Computed values

| Compound | Symmetry | Case | Functional | Remark | Least direct gap by G0W0 from r2SCAN [eV] | Excess of the least direct gap over the band gap by G0W0 from r2SCAN [eV] | measured |
|---|---|---|---|---|---|---|---|
| alpha-GaLiO2 | - | - | G0W0 from r2SCAN | - | 7.09 | 0.22 | GaLiO2 (orthorhombic, Pna21): band gap = 5.6 eV |
| BiP7 | P2_13, #198 | start: r²SCAN | G0W0 from r2SCAN | - | 2.39 | 0.03 | - |
| KO3V | Pbcm, #57 | - | G0W0 from r2SCAN | - | 5.56 | 0.00 | band gap = 3.1 eV (powder, 295 K, diffuse reflectance) |
| BiKMg2Te | Pnma, #62 | start: r²SCAN | G0W0 from r2SCAN | - | 1.97 | 0.00 | - |
| NaLi2Sb | Fm-3m | start: r²SCAN | G0W0 from r2SCAN | - | 2.94 | 1.14 | - |
| ZnAl2SiN4 | Pmn21 | start: r²SCAN | G0W0 from r2SCAN | - | 5.92 | 0.15 | - |
| GeSi4H2I | C2/m | start: r²SCAN | G0W0 from r2SCAN | - | 2.44 | 0.19 | - |
| SSe8 | C2, #5 | start: r²SCAN | G0W0 from r2SCAN | - | 1.95 | 0.15 | - |
| InSe | P-3m1, #164 | start: r²SCAN | G0W0 from r2SCAN | - | 1.26 | 0.00 | InSe (rhombohedral, R3m): smallest direct gap = 1.35 eV |
| O3Te | Cmcm, #63 | start: r²SCAN | G0W0 from r2SCAN | - | 3.23 | 0.00 | - |
| Zn2(CO3)(OH)2 | P2_1/c, #14 | start: r²SCAN | G0W0 from r2SCAN | - | 6.56 | 0.02 | - |
| O4TiTl4 | I-4, #82 | start: r²SCAN | G0W0 from r2SCAN | - | 3.01 | 0.20 | - |
| KMgP | P4/nmm, #129 | start: r²SCAN | G0W0 from r2SCAN | - | 2.97 | 0.04 | - |
| Bi2O6Sb | C2/c, #15 | start: r²SCAN | G0W0 from r2SCAN | - | 3.14 | 0.00 | - |
| In2AsP | I-42d | start: r²SCAN | G0W0 from r2SCAN | - | 0.81 | 0.00 | - |
| I9Rb3Rh2 | P6_3/mmc, #194 | start: r²SCAN | G0W0 from r2SCAN | - | 2.42 | 0.03 | - |
| HoLiS2 | R-3m, #166 | - | G0W0 from r2SCAN | 4f levels left out | 4.70 | 1.09 | - |
| A-type Dy2O3 | - | - | G0W0 from r2SCAN | 4f levels left out | 6.47 | 0.09 | Dy2O3 (Ia-3): band gap = 5.0 eV |
| rutile GeO2 | P42/mnm | start: r²SCAN | G0W0 from r2SCAN | - | 4.40 | 0.00 | band gap = 4.68 eV (rutile) |
| LiNbSSe | P6_3mc, #186 | start: r²SCAN | G0W0 from r2SCAN | - | 1.86 | 0.71 | - |
| inverse perovskite Ba3GeO | Pnma, #62 | start: r²SCAN | G0W0 from r2SCAN | - | 0.77 | 0.00 | optical gap = 0.58 eV (at an unstated temperature, by diffuse reflectance, on a polycrystal) |
| CdIr2Se4 | Fd-3m | start: r²SCAN | G0W0 from r2SCAN | - | 1.53 | 0.08 | - |
| Ga9Na7S16 | P1, #1 | start: r²SCAN | G0W0 from r2SCAN | - | 4.34 | 0.59 | - |
| HgCdTeSe | I212121 | start: r²SCAN | G0W0 from r2SCAN | - | 0.55 | 0.00 | - |